According to HSE, SrLaAu₂P₂ in No. 164 has an elastic constant C33 of 113.2 GPa, an elastic constant C44 of 37.75 GPa, a Poisson's ratio (Hill average) of 0.264, a longitudinal speed of sound in a polycrystal of 4.158 km/s, a transverse speed of sound in a polycrystal of 2.355 km/s and an elastic Debye temperature of 275.2 K. According to DFT-LDA, AlBSb₂ in No. 115 has a volume of 22.9 Å³ per atom. At the HSE12s level, Cu₂AlBSe₄ in No. 82 shows a calculated smallest direct gap of 2.786 eV. According to HSE12s, TaNi₂Si₂ in No. 139 has a volume of 12.5 Å³ per atom. At the vdW-DF2 level, Co₄Ir₂Ni₃ in No. 12 shows a magnetic moment of 1.07 μB per atom. At the DFT-LDA level, CdHg₃Te₄ in No. 121 (at 1 GPa) shows a calculated band gap of 0.00 eV. According to WC, CaMo₂O₄ in No. 141 has a magnetic moment of 0.00 μB per atom. According to GGA-PBEsol, Ca₅S₄Se in No. 12 (remark: doubtful) has an electron effective mass of 0.39 electron masses. At the r2SCAN+D3(BJ)-ATM level, K₃AgC₄N₄ in No. 161 (remark: doubtful) shows a hole mass (harmonic mean over directions) of 8.863 m_e. At the HSE level, CaPt₃B in No. 99 (on the lattice of LaPt3B) shows a density of states within about 0.2 eV of the Fermi level of 0.283 states/eV per atom. At the DSH level, chalcopyrite beryllium silicon nitride in No. 122 (at 2.5 GPa) shows a calculated band gap of 5.72 eV. At the vdW-DF2 level, Au₂AsPSe₈ in No. 5 shows a calculated band gap of 0.34 eV. According to HSE, NbMo4Si in Amm2 has a density of states within about 0.2 eV of the Fermi level of 0.618 states/eV per atom. According to AM05, La2O3 in R-3 has a formation energy of -3.35 eV per atom. Experimentally, La2O3 (A) has a formation enthalpy of -1791.6 kJ/mol (298 K). At the LAK level, HgCu in No. 187 shows a volume of 19.2 Å³ per atom. At the r2SCAN+rVV10 level, Nd2CuO4-type La₂PdO₄ shows a density of states within about 0.2 eV of the Fermi level of 0.452 states/eV per atom. At the HSE level, NbNi₅ in No. 216 shows a bulk modulus of 230 GPa. At the GGA-PBEsol level, BeCd₂STe₂ in No. 119 shows a volume of 26.7 Å³ per atom. According to PET-MAD-S 1.6 (machine-learned potential), Ge11C5 in P3m1 (remark: without LO-TO splitting) has a highest zone-center phonon of 1270 cm⁻¹. At the r²SCAN level, LuInP2O8 in I-4m2 shows a volume of 11.3 Å³ per atom. According to r2SCAN+D3(BJ)-ATM, In₅P₂As₃ in No. 8 (at 3 GPa) has a calculated smallest direct gap of 0.727 eV. In the lab, In5P2As3 (alloy, F-43m) shows a band gap of 0.79 eV (film, 77 K, photoluminescence). According to r²SCAN, CsRb2KF4 in Imm2 has a formation energy of -2.78 eV per atom. According to HSE, MgCu₂In₂S₅ in No. 8 (+1.5% biaxial strain in the (010) plane) has a calculated smallest direct gap of 1.213 eV, an energy relative to the unstrained cell of 3.473 meV/atom and a mean in-plane stress, positive in tension of 1.692 GPa. According to AM05, IrRh₅Ni₃ in No. 157 has a magnetic moment of 0.16 μB per atom.